Task: estimate the GGA-PBE result for Rh.
Answer: mean atomic volume 14.0 Å3/atom
Experiment gives it a volume of 13.75 Å³/atom (diffraction).

Q: What does SevenNet-0 (machine-learned potential) give for FeCo2Mn (P4mm)?
A: The G_VRH is 100.8 GPa, the Hill Young's modulus EH is 278.1 GPa, the c11 is 563.3 GPa, the c12 is 257.6 GPa, the c13 is 350.1 GPa and the c33 is 432.3 GPa.

Task: estimate the GGA-PBEsol result for hexagonal TiMoN2 (P-6m2, No. 187) (constrained to the HfMoN2 lattice).
Answer: lowest Γ-point phonon frequency excluding acoustic modes (imaginary reported as negative) 106.6 cm⁻¹

Q: What does r²SCAN give for a nanosheet of GaTe (uniaxial ΔL/L0 = +6% along the in-plane direction orthogonal to a shortest lattice vector)?
A: The hole effective mass (harmonic mean over directions) is 1.331 m₀, the E(ε) − E(0) is 23.00 meV per atom and the uniaxial stress as force per unit width (positive for tension) is 3.372 N/m.

Q: What does LAK give for a nanosheet of Si?
A: The mean 2D Young's modulus is 81.22 N/m.

Task: estimate the GGA-PBE result for orthorhombic Ru5Pt3 (Pmm2, No. 25) (+2% axial strain along [100] at fixed cross-section).
Answer: nearest-neighbor distance averaged over all atoms 2.697 Å, shortest Pt–neighbor distance in the first coordination shell 2.692 Å and longest Pt bond length in the first coordination shell 2.893 Å

Task: estimate the r²SCAN+D3(BJ) result for monoclinic NbBr4 (C2/m, No. 12) (+4.5% isotropic strain within the (100) plane).
Answer: mean atomic volume 30.0 Å3/atom
Measurements on unstrained NbBr4 (C2/m) find a volume of 28.93 Å³/atom (298 K, diffraction).

Q: What does r²SCAN give for TaSi4C5 (Imm2)?
A: The mean density of states in a window of roughly ±0.2 eV centred on EF is 0.183 states/eV per atom.

Task: estimate the rev-vdW-DF2 result for trigonal Zr3Nb3C4 (P3m1, No. 156).
Answer: mean density of states in a window of roughly ±0.2 eV centred on EF 0.643 states/eV per atom

Q: What does PET-OMat-S (machine-learned potential) give for trigonal Cd2SeTe (P3m1, No. 156) (remark: without LO-TO splitting)?
A: The highest-frequency Γ mode without LO–TO splitting is 162 cm⁻¹.

Q: What does r²SCAN give for beta-tridymite SiO2 (P63/mmc) (+2.4% uniaxial strain along [11-20], other dimensions held)?
A: The me* is 0.59 m₀.
When SiO2 (amorphous) is measured, the electron mass is 0.5 m_e (film, tunnelling effective mass, thermally grown thin oxide, Fowler-Nordheim tunnelling).

Task: estimate the r²SCAN result for cubic VMn2Sn (Fm-3m, No. 225) (remark: doubtful).
Answer: θD^el 317.0 K